Within DFT (r2SCAN), zinc-blende BeS in F-43m (-1% uniaxial strain along [001]) is found to have a lowest zone-centre optic mode frequency (negative when imaginary) of 559.0 cm^-1.
Within DFT (PBEsol), Sc<sub>2</sub>HfAlC in P4/mmm is found to have a volume per atom of 17.5 Å3/atom.
BiScO<sub>3</sub> in R3c was studied in hybrid DFT (HSE06), where its calculated direct band gap equals 4.357 eV.
LaBiO2Br2 in P4mm was studied in DFT (PBEsol), where its B<sub>0</sub> equals 46 GPa.
Tl<sub>2</sub>PbI<sub>4</sub> in C2/m was studied in hybrid DFT (HSE06), where its formation energy equals -0.80 eV atom⁻¹.
Within DFT (r2SCAN), CoGaAl<sub>2</sub> in Cmcm is found to have a formation energy of -0.23 eV atom⁻¹.
Al4SbN3 in Cm was studied in DFT-LDA (remark: doubtful: it includes the strain energy of another functional's geometry), where its ΔH<sub>mix</sub> relative to AlN (P63mc) and AlSb (P63mc) equals 467.9 meV atom⁻¹.
Within DFT (PBEsol), WNiP in P-62m (remark: doubtful: the average over energy may be far from the value at the Fermi level itself, and can even change the other way) is found to have a N(E) within ~0.2 eV of E<sub>F</sub> of 0.684 states/eV per atom.
CsLiZrF6 in P312 was studied in DFT-LDA (remark: doubtful: it includes the strain energy of another functional's geometry), where its formation energy equals -3.59 eV atom⁻¹.
CdInAlSe<sub>3</sub>Te in P1 was studied in r²SCAN+rVV10+SOC (remark: doubtful: it includes the strain energy of another functional's geometry), where its formation energy equals -0.74 eV atom⁻¹.
Ga3Al2N2P3 in I-4m2 was studied in hybrid DFT (HSE06), where its calculated direct band gap equals 0.782 eV.
Within hybrid DFT (HSE06), Zr<sub>3</sub>Sn in Pm-3m is found to have a calculated E<sub>g</sub> of 0.00 eV. Experiment gives Zr3Sn (A15, Pm-3n) a band gap of 0 eV (a metal, no gap).
PtPd<sub>2</sub>Ga in P4/mmm was studied in DFT (r2SCAN), where its lowest zone-centre optic mode frequency (negative when imaginary) equals 98.84 cm^-1.
Within r²SCAN+D3(BJ), KAgSe in P6<sub>3</sub>/mmc is found to have a calculated E<sub>g</sub> of 0.49 eV.
RbMgBi in P4/nmm was studied in DFT (PBEsol) (remark: without LO-TO splitting), where its top zone-centre optical mode equals 242 cm^-1.
Within DFT-LDA, ordered Ta<sub>0.25</sub>Nb<sub>0.75</sub>C in Pm-3m is found to have a lowest zone-centre optic mode frequency (negative when imaginary) of 174.3 cm^-1.
Within DFT (PBEsol), rhombohedral thallium tin iodide TlSnI3 in R-3 is found to have a formation energy of -0.71 eV atom⁻¹.
BaSrLu2Se6 in Cm (on the lattice of BaSrSc2Se6) was studied in DFT (PBEsol), where its calculated E<sub>g</sub> equals 1.77 eV.
ordered Ga<sub>1.5</sub>Al<sub>1.5</sub>P<sub>2</sub>Bi in Pmm2 was studied in TASK (remark: doubtful), where its effective mass of electrons equals 0.21 m_0.
ordered Cd<sub>0.8</sub>Hg<sub>0.2</sub>S<sub>0.2</sub>Se<sub>0.8</sub> in R3m was studied in DFT (PBEsol), where its lowest zone-centre optic mode frequency (negative when imaginary) equals 20.21 cm^-1.
Within DFT (r2SCAN), Mo3TaSe6Te2 in P2/m (remark: doubtful: it includes the strain energy of another functional's geometry) is found to have a formation energy of -0.46 eV atom⁻¹.
MoSTe in Cm (+1.5% uniaxial deformation along [010]) was studied in PET-OMat-S+D3(BJ) (machine-learned potential), where its E(ε) − E(0) equals 2.314 meV atom⁻¹ and its uniaxial stress (tension positive) equals 2.062 GPa.
KCuF<sub>2</sub> in R-3m was studied in hybrid DFT (HSE06), where its ρ equals 2.703 g/cm^3, its mean distance to the closest neighbouring atom equals 2.023 angstrom, its cell length a equals 3.976 angstrom, its c-axis lattice parameter equals 18.93 angstrom and its mean distance d<sub>avg</sub> of the 6 nearest atoms from the K site equals 2.660 angstrom.
Within hybrid DFT (HSE06), Y2ZrN3 in P-3m1 (at 8 GPa) (remark: without LO-TO splitting) is found to have a top zone-centre optical mode of 547 cm^-1.
Within DFT (PBEsol), In<sub>2</sub>BiSe in R-3m is found to have an elastic tensor component C<sub>13</sub> of 45.44 GPa, an elastic tensor component C<sub>33</sub> of 69.26 GPa, an elastic tensor component C<sub>44</sub> of 27.52 GPa, a Poisson's ratio (Voigt–Reuss–Hill average) of 0.359, a v<sub>L</sub> (polycrystal) of 3.084 km s⁻¹ and a transverse elastic wave velocity in the polycrystal of 1.447 km s⁻¹.
Within r²SCAN+D3(BJ)-ATM+SOC, Cu<sub>2</sub>SnCl<sub>6</sub> in R3 (+3% biaxial strain parallel to (0001), zero out-of-plane strain) is found to have an E(ε) − E(0) of 8.054 meV atom⁻¹ and an avg. in-plane stress (+ = tension) of 1.733 GPa.
MgSnSe2 in R-3m was studied in DFT (PBEsol) (remark: without LO-TO splitting), where its top zone-centre optical mode equals 226 cm^-1.
Within optB86b-vdW, CuAsS in P-3m1 is found to have a formation energy of -0.16 eV atom⁻¹. In the lab, CuAsS (Pnma) shows a formation enthalpy of -64.3 kJ/mol, or -0.222 eV per atom (at 298 K, by electromotive force measurements).
BaMg in Pm-3m was studied in HSE03, where its calculated E<sub>g</sub> equals 0.00 eV.
Within WC, Ca<sub>2</sub>SbF in Pmmn is found to have a volume per atom of 24.8 Å3/atom.
Within DFT (PBEsol), BeZnSi<sub>2</sub>Bi<sub>4</sub> in I-4 is found to have a Voigt–Reuss–Hill shear modulus of 25.18 GPa, an E<sub>VRH</sub> of 64.39 GPa, an elastic tensor component C<sub>11</sub> of 71.06 GPa, an elastic tensor component C<sub>12</sub> of 37.19 GPa, an elastic tensor component C<sub>13</sub> of 36.73 GPa and an elastic tensor component C<sub>33</sub> of 72.65 GPa.
Cd2SiO4 in P-3m1 was studied in hybrid DFT (HSE06), where its calculated E<sub>g</sub> equals 2.98 eV.